First-principles data

DFT-r2SCAN run on Ag3Ga5 (space group Imm2, No. 44) finished: shortest Ag–Ga distance = 2.74 Å, nearest-neighbour spacing d(Ga–Ga) = 2.74 Å
r2SCAN+rVV10 run on Rb2PbCl4F2 (space group C2/m, No. 12) finished: conduction-band effective mass along b = 0.54 mₑ, electron effective mass at 7° from the a axis = 1.5 mₑ, electron effective mass m_e* at 7° from the (001) normal = 3.9 mₑ
r2SCAN+U run on SrCoNpO5 (space group C2/c, No. 15) finished: shortest Co–O distance = 1.95 Å, shortest Np–O distance = 2.01 Å, shortest Sr–O distance = 2.46 Å
DFT-r2SCAN run on YInSn (space group Cmcm) finished: CIELAB lightness L* = 80, a* (CIELAB colour) = 0.00, b* = 2, CIELAB chroma C* = 2
DFT-HSE06 run on PuClF2 (space group Cmcm, No. 63) finished: calculated E_gap = 3.38 eV
DFT-r2SCAN run on Sc3PSe2 (space group C2/m, No. 12) finished: wavelength of the reflectance dip = 610 nm, minimum reflectance of the dip = 18 %
r2SCAN+rVV10 run on orthorhombic metaboric acid (H3B3O6) finished: electron DOS mass m_de = 0.57 mₑ, CB effective density of states at 300 K = 1.1e+19 cm⁻³, E_CB2 − E_CB1 = 1.11 eV, effective mass of a hole (m*_h) = 3.7 mₑ, m*_DOS,h = 15 mₑ, valence-band effective DOS at 300 K = 1.4e+21 cm⁻³
DFT-r2SCAN run on Sr2NH (space group R-3m) finished: electron effective mass m* = 0.72 mₑ
r2SCAN+rVV10 run on SrLaAuTe2Se (space group Cmcm) finished: centre of gravity of the occupied Te 5s states with respect to the top of the valence band = -10.69 eV, Te 5p PDOS per atom integrated over occupied states = 4.8, centre of gravity of the occupied Te 5p states with respect to the top of the valence band = -2.13 eV, Se 4p PDOS per atom integrated over occupied states = 4.9, centre of gravity of the occupied Se 4p states with respect to the top of the valence band = -2.93 eV
DFT-r2SCAN run on Hf5In2C3 (space group R-3m, No. 166) finished: ε″ (interband, 3 eV) = 13, ε″ (interband, 5 eV) = 8.6
r2SCAN+U run on AcScNpO6 (space group P-31c, No. 163) finished: V_zz(Sc) = 1.52 ×10²¹ V/m², electric field gradient asymmetry η at the scandium nucleus = 0.00, absolute value of eQV_zz/h at the scandium nucleus = 8.09 MHz, max. NQR freq. (Sc) = 1.73 MHz, V_zz(Ac) = -8.56 ×10²¹ V/m², electric field gradient asymmetry η at the actinium nucleus = 0.00
DFT-r2SCAN run on SrAg2SiSe2S2 (space group C2, No. 5) finished: r2SCAN gap without SOC = 0.86 eV
r2SCAN+U run on TlCrO3 (space group Pnma, No. 62) finished: largest magnetic moment from the spin density integrated over an atomic sphere = 2.41 μ_B, avg. spin splitting (VBM − 1 eV to VBM) = 0.022 eV, mean spin splitting ⟨ΔE_s⟩ of the empty bands (lowest 1 eV) = 0.025 eV, energy of the most stable non-altermagnetic spin configuration with respect to the most stable altermagnetic one = 3.6 meV per magnetic atom; vs measured: ordered moment = 2.46 μB (for Cr, 1.5 K, neutron powder diffraction)
DFT-r2SCAN run on V2Se3 (space group P-1) finished: g(E_F) = 0.25 per eV per atom
r2SCAN shifted to the HSE06 gap+SOC run on Tl2Bi2SnS6 (space group P-31m, No. 162) finished: ordinary refractive index at 589 nm = 4.01, refractive index along the c axis at 589 nm = 3.58
DFT-r2SCAN run on Mn5Fe (space group Cmmm, No. 65) finished: single-crystal elastic constant C44 = 50.2 GPa, single-crystal elastic constant C55 = 113 GPa, single-crystal elastic constant C66 = 110 GPa
DFT-r2SCAN run on Ti2Co2BiSb (space group Pm, No. 6) finished: average Bader volume of Ti = 11.1 Å3, average Bader volume of Co = 15.7 Å3, average Bader volume of Bi = 25.8 Å3, average Bader volume of Sb = 24.2 Å3
DFT-r2SCAN run on MoO3 (space group P-1) finished: single-crystal elastic constant C11 = 98.5 GPa, single-crystal elastic constant C12 = 36.8 GPa, single-crystal elastic constant C13 = 23.9 GPa, single-crystal elastic constant C22 = 62.0 GPa, single-crystal elastic constant C23 = 17.4 GPa, single-crystal elastic constant C33 = 67.5 GPa
DFT-r2SCAN run on GdV6Sn6 (space group P6/mmm, No. 191) finished: intraband plasma frequency = 2.50 eV, square root of the mean-square Fermi velocity = 3.17 ×10⁵ m/s, ρλ = 26.9 ×10⁻¹⁶ Ω m², minimum plasma energy ħω_p = 2.28 eV, maximum plasma energy ħω_p = 2.60 eV, ρ_0λ along the best axis = 23.7 ×10⁻¹⁶ Ω m²
DFT-r2SCAN run on MnSc3S6 (space group R3) finished: D_calc = 3.12 g/cm^3
r2SCAN+rVV10 run on SrZnSb2 (space group Pnma, No. 62), 121Sb Mössbauer spectrum finished: mean IS (vs. InSb) = -0.16 mm/s
DFT-r2SCAN run on Sr4CuZnW2O12 (space group P4/m) finished: K_0 = 148 GPa
r2SCAN+rVV10 run on C16H8S3 (space group Pmn21) finished: electron DOS mass m_de = 6.2 mₑ, CB effective density of states at 300 K = 3.9e+20 cm⁻³, E_CB2 − E_CB1 = 0.00 eV, effective mass of a hole (m*_h) = 2.6 mₑ, m*_DOS,h = 3.8 mₑ, valence-band effective DOS at 300 K = 1.8e+20 cm⁻³
DFT-r2SCAN run on FeCo6Ga5 (space group Cmmm) finished: shear modulus = 94.3 GPa, Young's modulus E = 241 GPa, ν = 0.28, D_calc = 9.01 g/cm^3, bulk modulus = 181 GPa, universal anisotropy index A^U = 0.77
DFT-r2SCAN run on Be2TeSe (space group P-4m2, No. 115) finished: K_0 = 68 GPa
DFT-r2SCAN run on high-pressure CsB5O8 finished: V_zz(Cs) = 2.56 ×10²¹ V/m², electric field gradient asymmetry η at the cesium nucleus = 0.58, absolute value of eQV_zz/h at the cesium nucleus = 0.212 MHz, max. NQR freq. (Cs) = 0.044 MHz
r2SCAN+rVV10 run on C10H12CdN2O8S2 (space group P21/c) finished: V_zz(N) = -7.03 ×10²¹ V/m², electric field gradient asymmetry η at the nitrogen nucleus = 0.20, absolute value of eQV_zz/h at the nitrogen nucleus = 3.47 MHz, max. NQR freq. (N) = 2.78 MHz, V_zz(Cd) = 8.66 ×10²¹ V/m², electric field gradient asymmetry η at the cadmium nucleus = 0.72
r2SCAN+SOC run on jeremejevite Al6(BO3)5F3 finished: valence-band spin-splitting energy = 0.00 meV, spin-splitting parameter α of the valence band = 0.00 eV Å, conduction-band spin splitting Δ_c = 0.00 meV, coefficient α of the linear-in-k spin splitting in the conduction band = 0.00 eV Å
DFT-r2SCAN run on Zn6InGa12 (space group R-3m, No. 166) finished: intraband plasma frequency = 6.38 eV, square root of the mean-square Fermi velocity = 8.68 ×10⁵ m/s, ρλ = 11.2 ×10⁻¹⁶ Ω m², minimum plasma energy ħω_p = 5.84 eV, maximum plasma energy ħω_p = 6.64 eV, ρ_0λ along the best axis = 10.5 ×10⁻¹⁶ Ω m²
r2SCAN+U+rVV10 run on CuF2·2H2O (space group C2/m, No. 12) finished: shortest O–H distance = 0.98 Å, shortest H–F distance = 1.65 Å, shortest Cu–F distance = 1.92 Å
DFT-r2SCAN run on MnNbPdSe4 (space group Cm, No. 8) finished: ρλ along the worst axis = 116 ×10⁻¹⁶ Ω m²
r2SCAN+U+rVV10 run on SrMnSnBr6 (space group P-31c, No. 163) finished: average volume per atom = 32.2 A^3/atom